- Mn3GaN (space group Pm-3m): PBE net magnetic moment μ 0.6 μB per atom
- CrVO$_3$ (space group No. 161): vdW-DF-cx maximum spin magnetic moment on a single atom 2.219 μB
- GeMoCSn (space group No. 156): PBE average DOS within approximately ±0.2 eV of the Fermi level 0.364 states/eV per atom, Fermi-surface average of v$_F$ 3.953 10⁵ m/s
- ordered In$_{0.25}$Al$_{0.75}$P$_{0.5}$As$_{0.5}$ (space group No. 25), ε_[100] = +1.6%, uniaxial: PBEsol+D3 theoretical smallest direct gap 1.312 eV
- Ag$_3$In$_3$Sn$_2$ (space group No. 25): PET-OMAD-S (machine-learned potential) atomic volume 22 Å³/atom
- Zn3SSeTe (space group P3m1): HSE06 theoretical E$_g$ 1.3 eV
- InGaAlAs$_3$ (space group No. 25): PBEsol electron effective mass 0.03 m0
- D019 V3Sn (space group P63/mmc), at 2 GPa: PET-OMat-S (machine-learned potential) atomic volume 15 Å³/atom; vs expt.: V3Sn (P63/mmc) at ambient pressure: volume 15.99 Å³/atom (diffraction)